How well do first-principles methods describe SrCu9Ge4 (I4/mcm)?

Volume: calculated: DFT-r2SCAN 14.32 Å³/atom | expt.: 14.55 Å³/atom (diffraction)